According to DFT-PBEsol, ScTaC2 (space group R-3m) has a density of 9.047 g/cm³, a mean nearest-neighbour (NN) spacing of 2.234 Å, an a-axis length of 3.173 Å, a length of lattice vector c of 15.78 Å and an avg. NN distance at the Ta site (6 neighbors) of 2.212 Å.
According to PBE+D3(BJ), NaBH8O7 (space group P-1) (remark: doubtful) has a hole eff. mass (directional harmonic avg.) of 9.335 m₀.
According to DFT-PBE, YRu3SnSi (space group P-6m2) (+1.2% isotropic strain within the (0001) plane) has an atomic volume of 18 Å3/atom.
At the PET-MAD-S 1.6 (machine-learned potential) level, Ga4AlAs5 (space group R3m) shows a polycrystalline shear modulus in the Voigt-Reuss-Hill approximation of 40.37 GPa, an isotropic Young's modulus in the Voigt–Reuss–Hill (VRH) scheme of 100.2 GPa, a νH of 0.240, a calculated Vickers hardness (empirical relation) of 6.096 GPa, a longitudinal sound speed in the polycrystalline material of 4.886 km/s and a transverse elastic wave velocity in the polycrystal of 2.856 km/s.
At the PET-OMat-S (machine-learned potential) level, Li2O3 (space group Pn-3m) shows an atomic volume of 9 Å3/atom.
According to DFT-PBE, Ga2AlP2As (space group P3m1) (remark: without LO-TO splitting) has a maximum zone-center phonon frequency (no LO-TO splitting) of 432 1/cm.
At the SevenNet-l3i5 (machine-learned potential) level, TiTeO4 (space group Cmmm) shows a polycrystalline shear modulus in the Voigt-Reuss-Hill approximation of 77.25 GPa, an isotropic Young's modulus in the Voigt–Reuss–Hill (VRH) scheme of 199.4 GPa, a νH of 0.291, a longitudinal sound speed in the polycrystalline material of 6.994 km/s, a transverse elastic wave velocity in the polycrystal of 3.800 km/s and an elastic Debye temperature θD of 545.5 K.
At the WC level, Pt2PdNiGe4 (space group Pm) (-4.5% uniaxial strain along [001]) shows a calculated electronic band gap of 0.0 eV.
At the DFT-PBEsol level, Fe2CoPd (space group Pmmm) (-1% isotropic strain within the (010) plane) shows a N(E) within ~0.4 eV of EF of 0.797 states/eV per atom, a spin polarisation of the electronic states near the Fermi level of -57.80 %, a maximum local spin moment of 2.787 μ_B, a strain energy per atom of 1.223 meV atom⁻¹ and a mean in-plane normal stress in the tension-positive convention of -1.798 GPa.
At the DFT-HSE06 level, MnSe (space group P6_3/mmc) (+1.5% isotropic strain within the (10-10) plane) shows a net magnetization of 0.0 μB per atom.
At the DFT (LDA) level, LiBe2Ge2 (space group P4/nmm) shows a formation energy of 0.0 eV/atom.
According to DFT-r2SCAN, CoAl2 (space group P-3m1) has an atomic volume of 13 Å3/atom.
At the DFT-PBE level, NaLiTe2 (space group P6_3/mmc) (+0.75% isotropic strain within the (0001) plane) shows a strain energy per atom of 0.459 meV atom⁻¹ and a mean in-plane normal stress in the tension-positive convention of 0.457 GPa.
According to DFT-PBE, Lu4MnGe8 (space group Pmm2) has an a-axis length of 3.956 Å, a b-axis lattice constant of 4.117 Å and a length of lattice vector c of 15.73 Å.
In experiments on unstrained LiH (Fm-3m), the static permittivity is 12.9. According to DFT-PBE, B1 LiH (ε_[111] = +2%, uniaxial) has a static dielectric constant of 15.
When CrB2 (P6/mmm) is measured, the Poisson's ratio is 0.206 (single crystal, 300 K, rectangular parallelepiped resonance) and the Debye temperature is 690 K (calorimetric, corrected for antiferromagnetic magnon contribution, low-temperature heat capacity). At the MACE-MPA-0 (machine-learned potential) level, CrB2 (space group P6_3/mmc) shows a c44 of 205.7 GPa, a νH of 0.227, a longitudinal sound speed in the polycrystalline material of 10.82 km/s, a transverse elastic wave velocity in the polycrystal of 6.433 km/s and an elastic Debye temperature θD of 1068 K.
At the optB88-vdW level, AgZn3 (space group P-6m2) (+1.2% isotropic strain within the (0001) plane) (remark: doubtful) shows a N(E) within ~0.2 eV of EF of 0.236 states/eV per atom, a Fermi-surface average of vF of 11.56 10⁵ m/s and a strain energy per atom of 1.524 meV atom⁻¹.
According to DFT-PBE, Cs2RbInF6 (space group Fm-3m) has an atomic volume of 22 Å3/atom.
In the lab, BN (F-43m) shows a volume of 5.91 Å³/atom (diffraction). At the vdW-DF-C09 level, BN (space group P-6m2) shows an atomic volume of 8 Å3/atom.
Experimentally, MgGeO3 (Pbca) has an optical gap of 5.68 eV (polycrystal, 295 K, diffuse reflectance). At the HSE06@PBE level, clinoenstatite-type MgGeO3 shows a calculated electronic band gap of 4.3 eV.
Experimentally, unstrained Co (Fm-3m) has a volume of 11.13 Å³/atom (diffraction). According to DFT-PBE, face-centered cubic Co (+0.5% isotropic strain within the (110) plane) has an atomic volume of 11 Å3/atom.
At the DFT-r2SCAN level, Ge3Si5 (space group Cm) (-1.5% isotropic strain within the (100) plane) shows an a-axis length of 14.29 Å, a b-axis lattice constant of 3.844 Å, a length of lattice vector c of 6.295 Å, a density of 3.467 g/cm³, a mean nearest-neighbour (NN) spacing of 2.347 Å and a shortest Si nearest-neighbour distance of 2.301 Å.
According to TPSS, Nb2AsP (space group Imm2) (ε_[100] = +1%, uniaxial) (remark: doubtful) has a N(E) within ~0.2 eV of EF of 0.174 states/eV per atom.
Experiment gives unstrained NbP (I41md) a highest zone-centre phonon of 391 cm⁻¹ (single crystal, Raman at room temperature). According to DFT-PBEsol, NbP (space group I4_1md) (+1% (001) biaxial strain, out-of-plane dimension fixed) (remark: without LO-TO splitting) has a maximum zone-center phonon frequency (no LO-TO splitting) of 383 1/cm.